crystal, symmetry, system, functional, remark, average hole effective mass (HSE06) [m₀], experiment
galena (lead sulfide), -, -, "HSE06 with spin-orbit coupling where it matters, averaged at 300 K, over all directions", -, 0.10, hole mass = 0.1 m_e
Ag2ZnSnTeSe3, Cm, -, "HSE06 with spin-orbit coupling where it matters, averaged at 300 K, over all directions", -, 0.39, -
monoclinic Cu2ZnSiSe3S, #8, -, "HSE06 with spin-orbit coupling where it matters, averaged at 300 K, over all directions", -, 0.64, -
monoclinic Be2Ge2AsP3, #5, -, "HSE06 with spin-orbit coupling where it matters, averaged at 300 K, over all directions", -, 0.37, -
tetragonal TmAgS2, #109, -, "HSE06 with spin-orbit coupling where it matters, averaged at 300 K, over all directions", without spin-orbit coupling, 0.59, -
chalcopyrite copper gallium telluride, -, -, "HSE06 with spin-orbit coupling where it matters, averaged at 300 K, over all directions", -, 0.39, "CuGaTe2 (I-42d): hole mass = 0.65 m_e (powder, doped, 300 K, density-of-states mass from measured Seebeck and Hall data)"
orthorhombic Cu2ZnSnSe2S2, #42, -, "HSE06 with spin-orbit coupling where it matters, averaged at 300 K, over all directions", -, 0.54, -
Ag2MgSiSe4, I-42m, -, "HSE06 with spin-orbit coupling where it matters, averaged at 300 K, over all directions", -, 1.03, -
CuHgInTe3, C2221, carriers: holes, "HSE06 with spin-orbit coupling where it matters, averaged at 300 K, over all directions", -, 0.45, -
monoclinic Ag2HgGeSe2S2, #5, -, "HSE06 with spin-orbit coupling where it matters, averaged at 300 K, over all directions", -, 0.94, -
monoclinic Tl2Cu2Hf3Se8, #12, -, "HSE06 with spin-orbit coupling where it matters, averaged at 300 K, over all directions", -, 0.47, -
rhombohedral ordered Cd0.8Zn0.2S, #160, -, "HSE06 with spin-orbit coupling where it matters, averaged at 300 K", -, 1.13, -
wurtsalt ZnZrN2, -, -, "HSE06 with spin-orbit coupling where it matters, averaged at 300 K, over all directions", -, 0.67, -
tetragonal AgCuZnSnTe4, #82, carriers: holes, "HSE06 with spin-orbit coupling where it matters, averaged at 300 K, over all directions", -, 0.42, -
orthorhombic AgMgGaSe3, #20, carriers: holes, "HSE06 with spin-orbit coupling where it matters, averaged at 300 K, over all directions", -, 1.14, -
monoclinic Cd2ZnTe3, #9, -, "HSE06 with spin-orbit coupling where it matters, averaged at 300 K, over all directions", -, 0.53, -
tetragonal ordered In0.5Al0.5P, #115, -, "HSE06 with spin-orbit coupling where it matters, averaged at 300 K, over all directions", -, 0.51, -
tetragonal Cu2InBS4, #82, -, "HSE06 with spin-orbit coupling where it matters, averaged at 300 K, over all directions", -, 1.28, -
Ag2MgGeO4, I-4, -, "HSE06 with spin-orbit coupling where it matters, averaged at 300 K, over all directions", -, 3.28, -
tetragonal In2SiTe4, #82, -, "HSE06 with spin-orbit coupling where it matters, averaged at 300 K, over all directions", -, 0.90, -
hexagonal ScInS2, #194, -, "HSE06 with spin-orbit coupling where it matters, averaged at 300 K, over all directions", -, 0.30, -
zinc-blende boron antimonide, -, -, "HSE06 with spin-orbit coupling where it matters, averaged at 300 K, over all directions", -, 0.30, -
tetragonal BeCdGe2P4, #82, -, "HSE06 with spin-orbit coupling where it matters, averaged at 300 K, over all directions", -, 0.43, -
tetragonal Ga2SnTe, #122, -, "HSE06 with spin-orbit coupling where it matters, averaged at 300 K, over all directions", -, 0.36, -